Simulation summary

Q: What does PET-OMAD-S (machine-learned potential) give for Cs2AgBiI6 (cesium silver bismuth iodide) (space group No. 123) (remark: without LO-TO splitting)?
A: The highest zone-center phonon frequency is 112 cm-1.

Q: What does DFT-PBEsol give for an atomically thin sheet of VNI (with the lattice vectors of TaNI)?
A: The density of states within about 0.2 eV of the Fermi level is 0.937 states/eV per atom.

Task: estimate the DFT-PBEsol result for In3AgO2 (space group No. 166).
Answer: density 6.358 g/cm³, mean distance to the nearest neighbour 2.133 Å, lattice constant a 7.471 Å, lattice constant c 7.852 Å and mean distance from the In site to its 2 nearest neighbours 2.235 Å

Q: What does DFT-PBEsol give for AlScY2O6 (space group No. 187) (biaxial ε∥ = +0.5%, (0001) plane)?
A: The strain normal to the (0001) plane is -0.504 %.

Task: estimate the DFT-PBEsol result for Sn2GeSiO8 (space group No. 5) (-1.5% (001) biaxial strain, out-of-plane dimension fixed).
Answer: energy relative to the unstrained cell 0.849 meV/atom and mean in-plane stress, positive in tension -0.194 GPa

Q: What does PET-OMat-S (machine-learned potential) give for Ga2InBSb4 (space group No. 156) (remark: without LO-TO splitting)?
A: The highest zone-center phonon frequency is 494 cm-1.

Q: What does DFT-PBEsol give for TiSi (titanium monosilicide) (space group No. 65)?
A: The density of states within about 0.2 eV of the Fermi level is 0.565 states/eV per atom.

Task: estimate the DFT-PBEsol result for Ta2ScYO8 (space group No. 3) (under uniaxial strain of -1.6% in the [010] direction).
Answer: longest distance from Y to its first shell of neighbours 2.330 Å and mean transverse strain 0.297 %

When CdTe (F-43m) is measured, the highest zone-centre phonon is 141 cm⁻¹ (Raman scattering).
Task: estimate the DFT-PBE result for zincblende cadmium telluride (remark: without LO-TO splitting).
Answer: highest zone-center phonon frequency 131 cm-1

Task: estimate the SevenNet-0 (machine-learned potential) result for AlY3O6 (space group No. 146).
Answer: volume 13.1 Å³/atom

Task: estimate the DFT-PBE result for Sb6Al2N7P (space group No. 8).
Answer: density 5.507 g/cm³, mean distance to the nearest neighbour 2.065 Å, lattice constant a 29.20 Å, lattice constant b 3.240 Å, lattice constant c 5.831 Å and β of the conventional cell 92.55 °

Task: estimate the DFT-r2SCAN result for HfNb5N6 (space group C2/m).
Answer: shortest distance from N to its first shell of neighbours 2.147 Å and longest distance from N to its first shell of neighbours 2.376 Å

Q: What does PBE+D4 give for Zn3HgCdTe5 (space group No. 8)?
A: The volume is 31.0 Å³/atom.

Q: What does DFT-PBEsol give for NiGe2 (nickel digermanide) (space group No. 164)?
A: The density is 7.661 g/cm³, the mean distance to the nearest neighbour is 2.404 Å, the lattice constant a is 3.069 Å, the lattice constant c is 5.420 Å and the mean distance from the Ge site to its 3 nearest neighbours is 2.404 Å.

As measured, unstrained Sr(Ga0.5Ta0.5)O3 (alloy, cubic perovskite, Pm-3m) has a static permittivity of 27 (ceramic, at 1 MHz).
Q: What does DFT-PBEsol give for Sr2GaTaO6 (strontium gallium tantalate) (space group No. 225) (biaxial ε∥ = +3%, (110) plane)?
A: The static dielectric constant is 60.7.

Q: What does DFT-PBEsol give for MnAuNiIn (space group P-43m)?
A: The density is 11.44 g/cm³, the mean distance to the nearest neighbour is 2.610 Å and the lattice constant a is 6.274 Å.

Task: estimate the DFT-PBE result for RbTl2Bi (space group Fm-3m).
Answer: lowest optical phonon at the zone centre (negative if imaginary) 50.39 cm⁻¹

Task: estimate the SevenNet-0 (machine-learned potential) result for Cs2IBr (space group No. 225).
Answer: lowest optical phonon at the zone centre (negative if imaginary) 18.21 cm⁻¹

Q: What does PBE+D3(BJ) give for Ga2TeSe (space group No. 156) (biaxial ε∥ = +1.2%, (0001) plane)?
A: The energy relative to the unstrained cell is 1.925 meV/atom and the mean in-plane stress, positive in tension is 1.016 GPa.

Task: estimate the DFT-PBEsol result for Sc3BSn (space group No. 221).
Answer: lowest optical phonon at the zone centre (negative if imaginary) 126.9 cm⁻¹

Task: estimate the PET-MAD-S 1.6 (machine-learned potential) result for antiperovskite AlLa3C (biaxial ε∥ = -3%, (001) plane).
Answer: volume 26.5 Å³/atom

Task: estimate the SevenNet-0 (machine-learned potential) result for Al2B3N3P2 (space group No. 8).
Answer: lowest optical phonon at the zone centre (negative if imaginary) -242.1 cm⁻¹

Q: What does optB86b-vdW give for PbSnSSe (space group Pmm2) (-2.25% biaxial strain in the (001) plane)?
A: The energy relative to the unstrained cell is 8.782 meV/atom and the mean in-plane stress, positive in tension is -2.286 GPa.

Task: estimate the PET-MAD-S 1.6+D3(BJ) (machine-learned potential) result for Na3Li3Cl4I2 (space group P2/m) (-3% biaxial strain in the (100) plane).
Answer: volume 21.2 Å³/atom

In the lab, Mn3AlC (cubic, fcc metal sublattice with interstitial C, Pm-3m) at ambient pressure shows a = 3.87 Å.
Task: estimate the DFT-PBE result for Mn3AlC (space group Pm-3m) (at 10 GPa).
Answer: lattice constant a 3.747 Å, density 6.435 g/cm³ and mean distance to the nearest neighbour 2.029 Å

Q: What does DFT-PBEsol give for WTiO5 (space group No. 26)?
A: The volume is 16.0 Å³/atom.

Task: estimate the DFT-PBEsol result for Fe2AsO5 (space group No. 141) (with the lattice vectors of Fe2PO5).
Answer: mean distance to the nearest neighbour 1.789 Å and mean distance from the As site to its 4 nearest neighbours 1.671 Å

Task: estimate the SevenNet-0 (machine-learned potential) result for AlB2 (aluminum diboride) (space group No. 191) (with the lattice vectors of MgB2).
Answer: elastic constant C11 344.3 GPa, elastic constant C12 170.1 GPa, elastic constant C13 4.18 GPa, elastic constant C33 91.45 GPa and elastic constant C44 -39.44 GPa

Task: estimate the DFT (LDA) result for Ga2Ru (space group P4/mmm).
Answer: lowest optical phonon at the zone centre (negative if imaginary) 123.7 cm⁻¹

Q: What does DFT-PBE give for wurtzite copper(I) hydride (+2% (10-10) biaxial strain, out-of-plane dimension fixed) (remark: without LO-TO splitting)?
A: The highest zone-center phonon frequency is 1111 cm-1.

Task: estimate the DFT-PBEsol result for Sn2Ag3Au3 (space group No. 6).
Answer: density of states at the Fermi level 0.308 states/eV per atom

Q: What does DFT-PBE give for YScGaN3 (space group Pm) (on the lattice of YScAlN3)?
A: The mean electron effective mass is 0.37 m_e.